{"formula": "ordered Mg₀.₅Zn₀.₅Se", "sg": "P3m1, #156", "xc": "r2SCAN", "V/N [Å^3/atom]": 24}
{"formula": "CoPS3", "sg": "C2/m", "xc": "rVV10", "net magnetic moment μ [μB per atom]": 0.2}
{"formula": "Cd6 S3 Se2 Te1", "sg": "Cm, #8", "xc": "LDA", "unit cell dimension a [Å]": 15.61, "lattice parameter b [Å]": 4.219, "cell length c [Å]": 10.04, "density [g/cc]": 5.510, "average nearest-neighbour interatomic distance [Å]": 2.541, "conventional unit-cell parameter β [degrees]": 105.6}
{"formula": "C3 Nb1 W2", "sg": "P-3m1, #164", "case": "cell parameters taken from Ta₂NbC₃", "xc": "PBE", "density of states at the Fermi energy [states/eV per atom]": 0.458}
{"formula": "lead metastannate", "sg": "Pnma, #62", "measured": "PbSnO3 (Fd-3m): band gap 2.8 eV (powder, UV-vis diffuse reflectance)", "xc": "HSE06@PBE", "calculated band gap [eV]": 2.7}
{"formula": "Mo2 Rh3", "sg": "P-3m1, #164", "case": "P = 20 GPa", "xc": "PBEsol", "unit cell dimension a [Å]": 2.659, "cell length c [Å]": 22.00, "density [g/cc]": 12.34, "average nearest-neighbour interatomic distance [Å]": 2.619, "shortest bond length from Mo to its first coordination sphere [Å]": 2.605, "longest Mo–neighbour distance in the first coordination sphere [Å]": 2.834}
{"formula": "Al1 Ga2 N3", "sg": "Imm2, #44", "xc": "PET-OMat-S (machine-learned potential)", "V/N [Å^3/atom]": 11}
{"formula": "Cd1 Mn5 Se1", "sg": "P4/mmm, #123", "xc": "PBEsol", "V/N [Å^3/atom]": 14}
{"formula": "Al2 Ba1 Hf1 O6", "sg": "P4/mmm, #123", "xc": "r2SCAN", "E_form [eV/atom]": -3.1}
{"formula": "TiSeTe", "sg": "P-6m2", "case": "+3% biaxial strain in the (0001) plane", "xc": "PBE", "average DOS within approximately ±0.2 eV of the Fermi level [states/eV per atom]": 0.564}
{"formula": "Fe1 Mn1 Ni1 Pd1", "sg": "Pmmm, #47", "xc": "MACE-MPA-0 (machine-learned potential)", "VRH shear modulus G [GPa]": 73.05, "E_Hill [GPa]": 188.6, "Poisson's ratio (Voigt–Reuss–Hill average)": 0.291, "polycrystalline P-wave velocity [km s⁻¹]": 5.336, "polycrystalline transverse sound velocity [km s⁻¹]": 2.897, "θD from elastic constants [K]": 407.6}
{"formula": "ordered In₀.₅Ga₀.₅As₀.₅Sb₀.₅", "sg": "Pmm2, #25", "xc": "r2SCAN", "remark": "doubtful: it includes the strain energy of another functional's geometry", "E_form [eV/atom]": -0.3}